According to PBEsol, chalcopyrite CuAlS2 (space group I-42d) (at 8 GPa) (remark: without LO-TO splitting) has an ω_max(Γ) of 485 cm-1. Experimentally, CuAlS2 (I-42d) at ambient pressure has a highest zone-centre phonon of 446 cm⁻¹ (single crystal, 300 K, Raman scattering).

According to HSE06, MoWO6 (space group P4/n) has a calculated bandgap of 1.67 eV.

At the DD-RSH-CAM level, Hg2Zn3S4Se (space group Imm2) (lattice fixed to that of Cd2Zn3S4Se) shows a calculated minimum direct band gap of 1.840 eV.

According to r²SCAN, Mo2Sn3Pb (space group Fmm2) has a mean atomic volume of 21.3 Å³/atom.

At the r2SCAN+D3(BJ)-ATM level, ScSb2Se3SBr (space group Cm) shows a mean clamped-ion dielectric constant of 8.818 and a polarization-averaged long-wavelength refractive index of 2.970.

At the r²SCAN level, Ga4S4TeSe (space group Imm2) shows an isotropic shear modulus μ (Hill approximation) of 22.30 GPa, a VRH Young's modulus of 53.90 GPa, a highest Γ-point phonon frequency of the simulation cell of 390.9 cm-1, a mixing energy relative to Ga2S2Te and Ga2S2Se in the I41md structure of 1.587 meV atom⁻¹, a ν_VRH of 0.209 and a longitudinal wave velocity of the polycrystalline aggregate of 3.887 km s⁻¹.

According to PET-OMAD-S (machine-learned potential), NaIrS2 (space group P63/mmc) has an isotropic shear modulus μ (Hill approximation) of 32.23 GPa, a VRH Young's modulus of 84.73 GPa, a C11 of 179.7 GPa, a C12 of 62.41 GPa, a C13 of 39.19 GPa and a C33 of 90.94 GPa.

According to PBEsol, Mo2AlNi (space group Cmmm) (remark: doubtful) has a DOS within ~0.2 eV of EF of 0.753 states/eV per atom.